Formula & Symmetry & System & Method & Volume per atom [A^3/atom] & observed \\
\hline
Ir2PtAl3 & P4/mmm, tetragonal & - & r2SCAN & 13.8 & - \\
Ta6HfRu & I4/mmm, tetragonal & - & PBEsol & 17.3 & - \\
SrAsP & Pna21, orthorhombic & - & PET-OMAD-S (machine-learned potential) & 28.1 & - \\
Rh2Ni3 & Immm, orthorhombic & +1.5% biaxial strain in the (001) plane & PET-OMat-S (machine-learned potential) & 12.4 & - \\
Ta3SnSi & Cmmm, orthorhombic & - & r2SCAN & 17.6 & - \\
Pb2BiNbO6 & R3 & - & r2SCAN+rVV10 & 15.7 & - \\
Fe3Ga & Immm, orthorhombic & - & PBEsol & 11.8 & Fe3Ga (Pm-3m): volume = 12.45 Å³/atom (diffraction) \\
ScPt2Zn2 & P4/mmm, tetragonal & - & optPBE-vdW & 17.4 & - \\
Hf2Fe6B & Fm-3m, cubic & - & PET-OMat-S (machine-learned potential) & 12.2 & - \\
CoPt7 & Fm-3m, cubic & +2% biaxial strain in the (001) plane & LDA & 14.5 & - \\
Cr3Fe2Co2 & Cm & - & PBEsol & 10.8 & - \\
AgAlO2 (silver aluminum oxide) & P63/mmc, hexagonal & +1.2% biaxial strain in the (11-20) plane & TPSS & 11.4 & unstrained AgAlO2 (P63/mmc): volume = 11.09 Å³/atom (diffraction) \\